Computed values

r2SCAN meta-GGA predicts that monoclinic Sn5MnV2Si in C2 has a volume per atom of 19 Å³/atom.
DFT (PBEsol) predicts that Pd3Pt3Si8 in P2/m has a heat of formation of -0.5 eV atom⁻¹.
WC predicts that Rb3CrTe4 in I-43m (-1.5% biaxial strain in the (001) plane) has a magnetization M of 0.1 Bohr magnetons per atom.
HSE06+BSE predicts that orthorhombic silicon(IV) sulfide (+2% [001] uniaxial strain) has an Eb^exc of the direct-exciton ground state of 1.202 eV and an index of refraction at 589 nm (excitons included) of 2.185.
r2SCAN+rVV10 gives orthorhombic Ag2CuAu9 in Cmmm (remark: doubtful: it includes the strain energy of another functional's geometry) a heat of formation of 0.0 eV atom⁻¹.
LDA (VWN) predicts that tetragonal Fe3Ta2Zr in P4/mmm (+2.4% biaxial strain parallel to (001)) has a magnetization M of 0.3 Bohr magnetons per atom.
HSE03 predicts that orthorhombic Cu2AgRh in Pmm2 has a calculated band gap of 0.0 eV.
DFT (PBEsol) gives hexagonal Pt3Mn in P63/mmc a density of 18.22 g cm⁻³, an average nearest-neighbor distance of 2.731 Å, a lattice parameter a of 5.465 Å, a unit-cell parameter c of 4.511 Å and an avg. NN distance at the Pt site (12 neighbors) of 2.743 Å.
r2SCAN meta-GGA gives MnPtCu2 in P4/mmm (at 2.5 GPa) a mean density of states in a window of roughly ±0.2 eV centred on EF of 0.209 states/eV per atom, an avg. Fermi velocity vF of 7.486 10⁵ m/s, a spin polarization near EF of -11.40 %, a maximum site-projected spin moment of 4.152 μB and an atomic orbital magnetic moment (most magnetic element) of 0.014 μB.
Experiment gives Ge2SSe (alloy, Pnma) a band gap of 1.38 eV (polarised absorption and photoreflectance). HSE06@PBE gives orthorhombic Ge2SSe in Pmc21 a calculated band gap of 1.5 eV.
DFT (PBEsol) predicts that BaSrRu2O6 in Imm2 has a mean density of states in a window of roughly ±0.2 eV centred on EF of 0.512 states/eV per atom, a spin polarization near EF of -8.32 % and a maximum site-projected spin moment of 1.141 μB.
PBEsol+D3(BJ) predicts that rhombohedral Zn7S2Se2Te3 in R3m (remark: doubtful: it includes the strain energy of another functional's geometry) has a heat of formation of -0.4 eV atom⁻¹.
MACE-MPA-0 (machine-learned potential) predicts that La2Ga2In2O in I4/mmm has a heat of formation of -0.9 eV atom⁻¹.
DFT (PBEsol) predicts that orthorhombic BeCs2Si in Cmcm has a heat of formation of 0.2 eV atom⁻¹.
HSE06 hybrid DFT gives Rh2MnIn in P4/mmm a maximum site-projected spin moment of 4.250 μB.
SevenNet-l3i5 (machine-learned potential) predicts that rhombohedral Fe6NO in R-3 has an elastic constant C44 of 67.25 GPa, an isotropic Poisson ratio (VRH) of 0.411, an isotropic aggregate VP of 7.940 km/s, a polycrystalline transverse sound velocity of 3.090 km/s and a Debye characteristic temperature from elastic data of 484.5 K.
r2SCAN meta-GGA predicts that monoclinic ZnMgO2 in Cm (+0.8% biaxial strain parallel to (001)) has a largest Zn–ligand distance in the first coordination shell of 2.001 Å and an out-of-plane strain normal to (001) of -0.875 %.
DFT (PBEsol) gives tetragonal Ni6RhCr in P4/mmm (remark: doubtful) a spin polarization near EF of -4.36 %.
MACE-MPA-0 (machine-learned potential) gives orthorhombic Zn2Hg2STe3 in Pmmm a volume per atom of 26 Å³/atom.
PET-MAD-S 1.6 (machine-learned potential) predicts that hexagonal Bi2TiHf3As2 in P-6m2 has a heat of formation of -0.7 eV atom⁻¹.
SOGGA predicts that cubic Cu3SbTe4 in P-43m has a heat of formation of 0.0 eV atom⁻¹.
DFT (PBEsol) predicts that orthorhombic HgPt2Ca2 in Immm (remark: without LO-TO splitting) has a maximum zone-center phonon frequency (no LO-TO splitting) of 222 cm^-1.
rev-vdW-DF2 gives tetragonal FeRu2Ti3 in P4/mmm a mean density of states in a window of roughly ±0.2 eV centred on EF of 0.346 states/eV per atom.
DFT-LDA gives ScTiCo2 in P4/mmm (remark: doubtful: it includes the strain energy of another functional's geometry) a heat of formation of -0.4 eV atom⁻¹.
M06-SX predicts that Cd6S5Te in R3 has a calculated band gap of 1.9 eV.
In experiments on NaUO3 (Pnma), the ordered moment is 0.2 μB (for U, low-temperature neutron powder diffraction). r2SCAN meta-GGA predicts that NaUO3 in Pm-3m has a maximum site-projected spin moment of 1.072 μB.
In the lab, unstrained NbRu3 (phase not stated) shows a band gap of 0 eV (a metal, no gap). DFT (PBEsol) gives L12 NbRu3 in Pm-3m (+1.2% uniaxial strain along [110]) a calculated band gap of 0.0 eV.
MACE-MPA-0 (machine-learned potential) gives orthorhombic Al5PAs3Sb in Imm2 (Imm2 ordering, 40% unlike pairs) a volume per atom of 24 Å³/atom.
DFT-LDA predicts that Ti2SiGe in Pmmm (+1.5% shear strain between [001] and [100]) has a mean density of states in a window of roughly ±0.2 eV centred on EF of 0.575 states/eV per atom, an avg. Fermi velocity vF of 3.812 10⁵ m/s, an energy difference ΔE with respect to the unstrained lattice of 0.608 meV atom⁻¹ and a shear stress component of 0.914 GPa.
HSE06 hybrid DFT gives tetragonal In2Al3As4Bi in I-4m2 a volume per atom of 27 Å³/atom.
r2SCAN meta-GGA predicts that YCoIr4 in Cmmm (at 10 GPa) has a largest Co–ligand distance in the first coordination shell of 2.513 Å and a ΔV/V of -3.826 %.
HSE06+BSE predicts that cubic methane in I-43m has a median optical transition energy E_med of 9.729 eV.